Simulation summary

Compound; Space group; Case; Theory; Calculated band gap [eV]; measured
TeN2; Fd-3m; on the lattice of WN2; MS2; 0.00; -
rhombohedral CaZnO₂ (calcium zinc oxide); R3̄m, No. 166; on the lattice of SrZnO2; HSE06; 3.53; -
Cs3PS3; R3m; -; PBEsol; 2.33; -
RbLiWO4; I-4; -; evGW0@PBEsol; 7.17; -
trigonal RbNaZn₂Sb₂ (rubidium sodium zinc antimonide); P3̄m1, No. 164; -; evGW0@PBEsol; 1.20; -
AsNbO4; I41/a; -; r2SCAN; 1.93; -
orthorhombic scandium monogermanide; Cmcm, No. 63; +1.6% biaxial strain in the (001) plane; r2SCAN-L; 0.00; -
monoclinic Co₂NiGe₃ (cobalt nickel germanide); C2/m, No. 12; -; BEEF-vdW; 0.00; -
orthorhombic magnesium orthostannate; Imma, No. 74; -; evGW0@r2SCAN; 4.30; -
AuCd; R-3m; -; HSE06; 0.00; -
orthorhombic quicklime; Cmcm, No. 63; -; HSE12s; 5.15; CaO (Fm-3m): band gap 7.0 eV
ZnAl2SeTe3; P1; -1.5% uniaxial strain along [001]; RS-DDH; 2.55; -
rhombohedral SrPbF₄ (strontium lead fluoride); R3̄m, No. 166; on the lattice of SrCaF4; HSE12; 6.05; -
rhombohedral K₂YTlI₆ (potassium yttrium thallium iodide); R3, No. 146; -; HISS; 4.25; -
monoclinic silicon arsenide; -; at 1.5 GPa; rev-vdW-DF2; 0.70; SiAs (C2/m) at ambient pressure: band gap 1.45 eV (powder, diffuse reflectance)
rhombohedral CdZn₃S₄ (cadmium zinc sulfide); R3m, No. 160; -; HSE06; 2.69; Cd0.25Zn0.75S (alloy, P63mc): band gap 3.2 eV (film, optical absorption)